Calculated properties

When the neutral zinc vacancy (V$_{Zn}$) (site 3 of 5) in Hg$_{2}$S$_{6}$SeZn$_{5}$ (P1, no. 1) (28-atom host supercell, chemical potentials taken from the elemental phases) is calculated with r2SCAN+SOC (remark: doubtful: it includes the strain energy of another functional's geometry), the ΔE$_{f}$ is 4.13 eV.
When a (11$\bar{2}$0)-oriented surface of Mo$_{3}$Ti$_{2}$ (R$\bar{3}$m, no. 166) (8.8 Å thick) is calculated with DFT-PBEsol, the vacuum work function is 4.64 eV.
When B$_{2}$SeTi$_{5}$ (I4/mcm, no. 140) is calculated with DFT-r2SCAN, the lattice parameter a is 6.084 Å and the lattice constant c is 11.50 Å.
When I substituting for S in Hg2STe (I-42d) (1 in 8) is calculated with DFT-r2SCAN, the lattice parameter a is 6.321 Å, the lattice constant c is 12.65 Å, the average distance from the impurity site to the 4 nearest atoms is 3.133 Å and the relative change in mean atomic volume is 3.782 %.
When In$_{3}$LaMgSr$_{3}$ (R3m, no. 160) is calculated with r2SCAN+SOC (remark: doubtful: it includes the strain energy of another functional's geometry), the ΔE$_{mix}$ vs. R$\bar{3}$m La$_{4}$MgIn$_{3}$ and R$\bar{3}$m Sr$_{4}$MgIn$_{3}$ is 11.07 meV atom⁻¹.
Experiment gives undoped GeO2 (rutile, P42/mnm) a band gap of 4.68 eV. We ran DFT-HSE06 on magnesium incorporated on the germanium sublattice (Mg$_{Ge}$) in rutile GeO$_{2}$ (P4$_{2}$/mnm, no. 136) (1 out of 8) and found that its calculated maximum gap around the Fermi energy is 2.716 eV, its total magnetic moment per cell is 2 Bohr magnetons and its largest atomic spin magnetic moment is 0.279 Bohr magnetons.
When Ta$_{7}$W (P$\bar{4}$m2, no. 115) is calculated with MS-B86bl, the cell volume per atom is 17.9 Å³ per atom.
When a (0 1 0)-oriented surface of O$_{4}$SnZr (C2/c, no. 15) (10.6 Å thick) is calculated with DFT (LDA), the EA is 4.97 eV.
We ran DFT-HSE06 on AuNi$_{6}$Zn$_{5}$ (P2/m, no. 10) and found that its density of states within about 0.4 eV of the Fermi energy is 0.251 states/eV per atom.
Experiment gives CrSiTe3 (R-3) a saturation moment per atom of 0.6 μB (layered van der Waals honeycomb, single crystal, 2 K, isothermal magnetization). When CrSiTe3 (R-3) is calculated with r2SCAN+D3(BJ), the total magnetic moment per atom is 0.60 Bohr magnetons per atom.
When a (0 1 0)-oriented surface of CsIn$_{2}$O$_{2}$Rb (Cm, no. 8) (3.6 Å thick) is calculated with r2SCAN+D3(BJ)-ATM (remark: doubtful: the cells may differ in a second way, such as a distortion that only some of them made, so their differences needn't come from the stated change), the surface energy is 0.30 J/m².
We ran WC on omega-Ti and found that its density of states within about 0.4 eV of the Fermi energy is 1.197 states/eV per atom.
We ran HISS on a sheet of Si$_{2}$Te and found that its calculated maximum gap around the Fermi energy is 0.534 eV and its calculated electronic gap between occupied and empty levels is 0.534 eV.
When the neutral vanadium vacancy (Vac$_{V}$) (site 1 of 3) in CrV$_{5}$ (Cmmm, no. 65) (simulation box of 24 atoms) is calculated with DFT-HSE06, the density of states within about 0.4 eV of the Fermi energy is 1.008 states/eV per atom.
When AlCrMnMo (F$\bar{4}$3m, no. 216) is calculated with DFT-r2SCAN (remark: doubtful), the cell volume per atom is 13.1 Å³ per atom.
We ran DFT-HSE06 on a (0 0 1)-oriented surface of AlCo$_{2}$Cu$_{2}$ (I4/mmm, no. 139) (7.1 Å thick) and found that its calculated energy gap is 0.00 eV.